hexagonal diamond Si (P63/mmc) was studied in LDA, where its V/N equals 19.7 Å^3/atom. When Si (Fd-3m) is measured, the volume is 20.02 Å³/atom (298 K, diffraction).
Within GW (G0W0@PBE), tetragonal Al2O6SrTi (I-42m) is found to have a theoretical minimum direct band gap of 3.112 eV.
tetragonal HfO6Sr2Ti (I4/m) was studied in MACE-MPA-0 (machine-learned potential), where its V/N equals 13.1 Å^3/atom.
monoclinic Cu2GeS3 (Cc) was studied in PBE, where its V/N equals 19.3 Å^3/atom.